First-principles data

OFR2 predicts that Mg3GaN3 (#194) has an average electron effective mass of 0.15 m_e.

LDA predicts that Cu3Ga (#221) has a DOS within ~0.2 eV of E_F of 0.291 states/eV per atom and an average Fermi velocity of 10.78 10⁵ m/s.

TPSS predicts that cubic Cs2AgBiBr6 (+3% biaxial strain in the (111) plane, other dimensions held) has an E(ε) − E(0) of 8.054 meV/atom and an average in-plane stress (σ_xx + σ_yy)/2 (tensile > 0) of 1.093 GPa.

PBEsol predicts that ordered InSb0.2As0.8 (#139) (at 0.5 GPa) has a DOS within ~0.2 eV of E_F of 0.546 states/eV per atom.

HSEsol predicts that VReSe4 (#8) (at 4 GPa) has a calculated E_gap of 0.00 eV.

PET-OMat-S (machine-learned potential) predicts that TiWGe (P4/nmm) has a volume of 16.4 Å^3/atom.

optB86b-vdW gives ScHfCoNi (F-43m) (+1.12% shear strain between [001] and [110]) a DOS within ~0.2 eV of E_F of 0.859 states/eV per atom and an average Fermi velocity of 4.093 10⁵ m/s.

r2SCANh gives Rh8Al5Ga3 (R3) (remark: doubtful: it includes the strain energy of another functional's geometry) an energy relative to the P1 ordering with 58% unlike pairs of -1.097 meV/atom.

rev-vdW-DF2 predicts that ScHSSe (#36) (+3% biaxial strain in the (010) plane) has a calculated E_gap of 0.99 eV.

r²SCAN gives W2Ru5Pt (#38) (remark: doubtful: the average over energy may be far from the value at the Fermi level itself, and can even change the other way) a DOS within ~0.2 eV of E_F of 0.617 states/eV per atom.

r²SCAN predicts that MoRu6 (#12) (-1.6% biaxial strain in the (001) plane) has a longest Mo bond length in the first coordination shell of 2.734 Å and a lattice strain perpendicular to the (001) planes of 1.458 %.

HSE06+D3(BJ) predicts that TiPt2S2Se4 (#156) (at 1.5 GPa) has a volume of 18.7 Å^3/atom.

TM predicts that Ir3Ni (#166) has a DOS within ~0.2 eV of E_F of 1.191 states/eV per atom, an average Fermi velocity of 4.341 10⁵ m/s, a spin polarization near the Fermi level of -13.12 % and a max. atomic spin moment m_s of 0.304 Bohr magnetons.

AM05 predicts that Au4Zn2Al (#139) (+2.4% biaxial strain in the (001) plane) (remark: doubtful: it relaxed to a cell whose proportions differ from the given one's by over 8%) has a calculated E_gap of 0.00 eV.

PBEsol gives La2Ir3GeSi4 (#115) (at 1.5 GPa) a DOS within ~0.2 eV of E_F of 0.553 states/eV per atom.

r²SCAN gives CaMn2O5 (#59) (+3% uniaxial strain along [001], other dimensions held) a max. atomic spin moment m_s of 2.693 Bohr magnetons and a uniaxial normal stress (compression negative) of 2.421 GPa.

HSE06 predicts that ordered Sr0.75Ca0.25O3 (#5) has a calculated lowest direct bandgap of 4.533 eV and a hole eff. mass (directional harmonic avg.) of 2.146 m_e.

PBEsol+DMFT gives Hf6CoSe2 (#189) a largest long-lived d-shell local moment in the paramagnetic state of 0.087 Bohr magnetons, a maximum instantaneous local moment of a d shell of 1.439 Bohr magnetons and a quasiparticle mass renormalization of 1.044.

DD-r2SCANH predicts that C22H24Te4 (#2) has a calculated E_gap of 2.54 eV.

WC gives MgMnSe2 (#115) (at 3 GPa) a max. atomic spin moment m_s of 4.146 Bohr magnetons.

r²SCAN predicts that Ta7W (R-3m) has a DOS within ~0.2 eV of E_F of 1.124 states/eV per atom.

HSE06+D3(BJ) gives C20H12F2N4O4 (#15) (+0.5% biaxial strain in the (100) plane) (remark: doubtful) a hole eff. mass (directional harmonic avg.) of 6.215 m_e.

HSE06 gives BeCd4S5 (#82) (+2.25% biaxial strain in the (001) plane) a lattice strain perpendicular to the (001) planes of -2.916 %.

LDA gives orthorhombic BaTiO3 a calculated E_gap of 2.04 eV. When BaTiO3 (tetragonal perovskite) is measured, the band gap is 3.2 eV (approximate value).

PBEsol gives Ta2RuAl3 (#194) a formation enthalpy of -0.42 eV/atom.

LDA gives orthorhombic MnCoGe a DOS within ~0.4 eV of E_F of 0.797 states/eV per atom, a spin polarization near the Fermi level of -21.04 % and a max. atomic spin moment m_s of 2.801 Bohr magnetons. When it is measured, the ordered moment is 3.54 μB (for Mn, 1.2 K, neutron powder diffraction).

BEEF-vdW predicts that NdY2O4Cl (#123) has a volume of 18.1 Å^3/atom.

PET-MAD-S 1.6 (machine-learned potential) gives AgGa6Sn (P4/mmm) a volume of 18.9 Å^3/atom.

LDA predicts that TaFe4Zn (#216) has a calculated E_gap of 0.00 eV.

LDA predicts that KCaNb2O6 (#65) (remark: doubtful: it includes the strain energy of another functional's geometry) has a formation enthalpy of -3.15 eV/atom.

PBEsol gives FeCoNi (#62) a lattice parameter along the a axis of 4.288 Å, a b of 3.988 Å, a c lattice constant of 7.458 Å, a volumetric mass density of 9.035 g/cm^3 and a mean nearest-neighbour (NN) spacing of 2.443 Å.

r²SCAN gives CaRh3Ge2 (#191) (-2% uniaxial strain along [0001]) a lattice parameter along the a axis of 5.677 Å, a c lattice constant of 3.642 Å, a volumetric mass density of 8.071 g/cm^3, a mean nearest-neighbour (NN) spacing of 2.588 Å, a minimum distance from Ca to its nearest neighbors of 3.278 Å and a longest Ca bond length in the first coordination shell of 3.642 Å.